Calculated properties

palmierite-type Ba3Nb2O8 | hybrid DFT (HSE06) | volume: 17.5 Å³ per atom [lab value: volume = 17.29 Å³/atom (diffraction)]
Sr2IrBiO6 [P-1] | hybrid DFT (HSE06) (remark: not the ground state; doubtful) | volume: 14.3 Å³ per atom